Computed values

1. Mo₂Ta (space group No. 139), lattice fixed to that of TaNi₂: PBEsol mean distance to the nearest neighbour 2.562 Å, mean distance from the Mo site to its 10 nearest neighbours 2.574 Å
2. NaCl-type INa: GW (G0W0@LDA) calculated band gap 5.64 eV [experimental value: band gap 5.89 eV]
3. Nb2WCN2 (space group P-6m2): PBEsol (remark: without LO-TO splitting) highest zone-center phonon frequency 692 cm⁻¹
4. zinc-blende ZnSe (space group F-43m): LDA volume 21.5 Å³ per atom [experimental value: volume 22.55 Å³/atom (diffraction)]
5. CaGaHSi (space group No. 156), -1.5% (0001) biaxial strain: MACE-MPA-0 (machine-learned potential) (remark: without LO-TO splitting) highest zone-center phonon frequency 1167 cm⁻¹
6. Co₆TaW (space group No. 187): r²SCAN elastic constant C33 551.4 GPa, elastic constant C44 130.6 GPa, Poisson's ratio (Hill average) 0.282, longitudinal speed of sound in a polycrystal 6.127 km/s, transverse speed of sound in a polycrystal 3.375 km/s, elastic Debye temperature 497.4 K
7. tetragonal TlInSe2 (space group I4/mcm): LDA (remark: doubtful: it includes the strain energy of another functional's geometry) formation energy -0.44 eV per atom
8. PS₄Y (space group No. 82): PET-OMat-S+D3(BJ) (machine-learned potential) lowest optical phonon at the zone centre (negative if imaginary) 82.87 cm⁻¹
9. C₂SiTi (space group No. 115): PBEsol elastic constant C33 306.7 GPa, elastic constant C44 64.81 GPa, Poisson's ratio (Hill average) 0.332, longitudinal speed of sound in a polycrystal 8.979 km/s, transverse speed of sound in a polycrystal 4.499 km/s, elastic Debye temperature 663.7 K
10. Zr3WN4 (space group Pm-3m): PBEsol Poisson's ratio (Hill average) 0.279, longitudinal speed of sound in a polycrystal 7.163 km/s, transverse speed of sound in a polycrystal 3.967 km/s, elastic Debye temperature 585.2 K
11. ordered Ga₀.₅Al₀.₅As (space group No. 156), uniaxial strain ε = +3.6% along [0001]: PBEsol volume 23.5 Å³ per atom
12. cubic CdS (space group No. 216), +2.4% (001) biaxial strain: PBEsol lowest optical phonon at the zone centre (negative if imaginary) 221.8 cm⁻¹, mean lattice thermal conductivity at 300 K 15.92 W/(m K), lattice thermal conductivity across the c axis at 300 K 16.52 W/(m K), lattice thermal conductivity along the c axis at 300 K 14.72 W/(m K), mean lattice thermal conductivity at 300 K with a single isotope of each element 16.80 W/(m K) [experimental value: unstrained CdS (P63mc): thermal conductivity 0.2 W/(cm K) (300 K); unstrained CdS (greenockite, P63mc): thermal conductivity 14 W/(m K) (in the basal plane), thermal conductivity 16 W/(m K) (along c)]
13. TiMoCu2 (space group P-6m2): SevenNet-0 (machine-learned potential) volume 14.1 Å³ per atom
14. ordered Mg₀.₅Cd₀.₅Se (space group No. 166): HSE06 calculated smallest direct gap 1.707 eV
15. C₂NbZr (space group No. 164): r²SCAN volume 12.8 Å³ per atom
16. MnP-type NiSi: r²SCAN density of states within about 0.2 eV of the Fermi level 0.264 states/eV per atom
17. AgAuPd₂Sn (space group No. 156): PBE calculated band gap 0.00 eV
18. Al₃Ru₂ (space group No. 139): PBEsol resistivity at 300 K 8.9 μΩ cm
19. ClNa, at 4 gigapascals: PBE calculated smallest direct gap 5.516 eV [experimental value: ClNa (Fm-3m) at ambient pressure: band gap 8.7 eV (single crystal, direct)]
20. α-GeTe (space group No. 160): LDA hole mass (harmonic mean over directions) 0.130 m_e [experimental value: hole mass 0.3 m_e (2e+20 carriers per cm³, density-of-states)]
21. WC-type NW: PBEsol volume 10.1 Å³ per atom [experimental value: volume 10.23 Å³/atom (diffraction)]
22. OS₃Zn₄ (space group No. 215): PBE volume 17.9 Å³ per atom
23. Li2CaPbO4 (space group I-42m): MACE-MPA-0 (machine-learned potential) lowest optical phonon at the zone centre (negative if imaginary) 150.2 cm⁻¹
24. rock-salt MgS (space group Fm-3m), at 5 GPa: r2SCAN+D3(BJ) volume 16.3 Å³ per atom [experimental value: MgS (Fm-3m) at ambient pressure: volume 17.61 Å³/atom (diffraction)]